DFT results

SOGGA11 gives Ta3SiC (Cmcm) a volume of 14.6 Å³/atom. DFT-HSE06 gives Ag3BiO4 (P1) a calculated band gap of 0.00 eV. DFT-PBEsol gives Pd4NiCuSn2 (Pmmm) a density of states within about 0.2 eV of the Fermi level of 0.389 states/eV per atom, a shear modulus (Hill average) of 60.49 GPa, a Young's modulus (Hill average) of 162.5 GPa, a Poisson's ratio (Hill average) of 0.344, a longitudinal speed of sound in a polycrystal of 4.805 km/s and a transverse speed of sound in a polycrystal of 2.346 km/s. rVV10 predicts that C18H12ClN3O3 (P-1) (remark: doubtful: the cell isn't fully relaxed) has a volume of 9.9 Å³/atom. In experiments on it, the volume is 10.51 Å³/atom (293 K, diffraction). HISS predicts that ScNaSnS4 (Imma) (on the lattice of ScAgSnS4) has a calculated band gap of 2.09 eV. WC predicts that CsTlRuF6 (F-43m) has a spin polarisation near the Fermi level of -100 % and a largest spin moment on one atom of 1.511 μB. DFT-r2SCAN predicts that Zr4Ti4CdAg3 (I4mm) has a volume of 19.4 Å³/atom. r2SCAN+rVV10 gives AlB3N4 (Cm) a transverse speed of sound in a polycrystal of 5.564 km/s and an elastic Debye temperature of 910.2 K.